First-principles data

At the PET-MAD-S 1.6 (machine-learned potential) level, Hf₃CN₂ (space group C2/m) shows an atomic volume of 12 Å3/atom. According to PBE+D3(BJ), 2H-silver aluminium oxide (biaxial ε∥ = +0.5%, (0001) plane) has an atomic volume of 11 Å3/atom. In the lab, unstrained AgAlO2 (P63/mmc) shows a volume of 11.09 Å³/atom (diffraction). According to DFT (r2SCAN), GaAl₂Bi₃ (space group Imm2) has an atomic volume of 32 Å3/atom. According to DFT (PBEsol), K₄AgAuBi₂ (space group C2/m) (biaxial ε∥ = +1%, (100) plane) has an atomic volume of 35 Å3/atom. At the PBE+D3(BJ) level, WMoSe2Te2 (space group P21/m) (+2.25% uniaxial strain along [100]) shows an atomic volume of 23 Å3/atom. According to DFT-LDA, ordered KCl₀.₅Br₀.₅ (space group P4/mmm) has an atomic volume of 26 Å3/atom. According to Stillinger-Weber (force field), ordered CdS₀.₆₂₅Se₀.₃₇₅ (space group P3m1) has an atomic volume of 26 Å3/atom. At the DFT (PBE) level, fcc iridium shows an atomic volume of 14 Å3/atom. Experiment gives it a volume of 14.15 Å³/atom (diffraction). At the CHGNet 0.3.0 (machine-learned potential) level, Pb5C4Ge (space group P3m1) (at 2 GPa) (remark: doubtful: it relaxed to a cell whose proportions differ from the given one's by over 8%) shows an atomic volume of 21 Å3/atom. According to DFT-LDA, ThCo₂H₂ (space group P6/mmm) has an atomic volume of 11 Å3/atom. At the rVV10 level, Ta3Al (space group Pm-3n) shows an atomic volume of 18 Å3/atom. At the GFN1-xTB (tight binding) level, alpha-Ga2O3 (space group R-3c) (-1.2% biaxial strain in the (0001) plane) shows an atomic volume of 10 Å3/atom. In experiments on unstrained Ga2O3 (C2/m), the volume is 10.44 Å³/atom (273 K, diffraction). According to PBE+D3(BJ), AlBN2 (space group P-6m2) has an atomic volume of 12 Å3/atom. According to rigid-ion Morse (force field), Ba₂ZrTiO₆ (space group P4/mmm) (uniaxially strained by -1.6% along [001]) has an atomic volume of 14 Å3/atom. According to SevenNet-0+D3(BJ) (machine-learned potential), ordered AlSe₀.₅S₀.₅ (space group R3m) has an atomic volume of 23 Å3/atom. According to revPBE, carborundum (SiC) (space group P3m1) has an atomic volume of 11 Å3/atom. Experimentally, SiC (51-layer polytype, R3m) has a volume of 10.34 Å³/atom (diffraction).